1. Ba2Ag3Se2S2 in No. 139: vdW-DF-cx volume per atom 24 Å³/atom
2. Mg2TiO4 in Imma, at 8 GPa: HSE volume per atom 10 Å³/atom
3. PdPt5 in No. 12, -1.5% [010] uniaxial strain: r²SCAN volume per atom 15 Å³/atom
4. Ce3GeN in No. 221: GGA-PBEsol volume per atom 21 Å³/atom
5. TaNb2Cr2N5 in Imm2, at 5 GPa: HSE volume per atom 10 Å³/atom
6. HfPt2Se3Te3 in No. 156: r2SCAN+D3(BJ) volume per atom 25 Å³/atom
7. Au2CuIn in No. 123: r²SCAN volume per atom 17 Å³/atom
8. Cu2Al3 in No. 139: PET-OMat-S (machine-learned potential) volume per atom 14 Å³/atom
9. Fe4Pt3Ni in I4/mmm: SevenNet-l3i5 (machine-learned potential) volume per atom 13 Å³/atom
10. Co4Cu3 in No. 139, -3% [100] uniaxial strain: GGA-PBEsol volume per atom 11 Å³/atom
11. CsRbCu2F6 in I422, at 4 GPa: GGA-PBEsol volume per atom 14 Å³/atom
12. ZnAl2O4 spinel, ε_biax = +3.6% in the (111) plane: GGA-PBEsol volume per atom 10 Å³/atom [observed: unstrained ZnAl2O4 (Fd-3m): volume 9.46 Å³/atom (diffraction)]